Simulation summary

Fe5Al3B2 (P4/mbm), (110) surface by DFT (r2SCAN) => work function φ 3.98 eV
SrBr2 (Pnma) by DFT (r2SCAN) => K_0 21 GPa
Sm₂PdO₄ (P2₁/c, monoclinic) by r²SCANh (remark: 4f levels left out) => computed minimum direct energy gap 1.41 eV
BaSrMgWO₆ (P4/nmm, tetragonal) by hybrid DFT (HSE06) => computed minimum direct energy gap 4.32 eV
CoNbO₄ (C2/m, monoclinic) by BEEF-vdW => magnetization M 0.00 μB/atom
TlPt₂S₃ (P3̄m1, trigonal) by DFT (r2SCAN) => high-frequency dielectric constant ε_∞ (r2SCAN) 12.21
strontium zirconium selenide (Pnma, orthorhombic) by DFT (r2SCAN) => formation enthalpy -1.89 eV atom⁻¹
Sr₂(O₂)F₂ (C2/m, monoclinic) by HSE06+D3 => formation enthalpy -3.11 eV atom⁻¹
Zr₅In₃Ga (P6₃/mcm, hexagonal) by DFT (r2SCAN) => atomic volume 21.7 A^3/atom
c-sodium thiophosphate by AFQMC on the volume (with the RPA's size correction) => auxiliary-field QMC bulk modulus B 29.6 GPa, AFQMC equilibrium volume 20.94 A^3/atom, relative AFQMC correction to the equilibrium volume 1.2 %; vs experiment: Na3PS4 (P-421c): volume 21.44 Å³/atom (300 K, diffraction)
Ti3SnC2 MAX phase (P63/mmc) by DFT (r2SCAN) => magnetization M 0.00 μB/atom
SrPbTi2O6 (Amm2), (010) surface by r²SCAN+U => surface energy per unit area 1.06 J m-2
Li₃Cu₁₃ (Im3̄m, cubic) by DFT (r2SCAN) => formation enthalpy 0.00 eV atom⁻¹
Ti₂AsH (Cmcm, orthorhombic) by DFT (r2SCAN) => atomic volume 12.8 A^3/atom
Ag₃NbS₄ (P4̄3m, cubic) by r²SCAN+rVV10 => formation enthalpy -0.51 eV atom⁻¹
Hf₃TaGa₂ (Fmm2, orthorhombic), (100) facet by DFT (r2SCAN) => work function φ 4.60 eV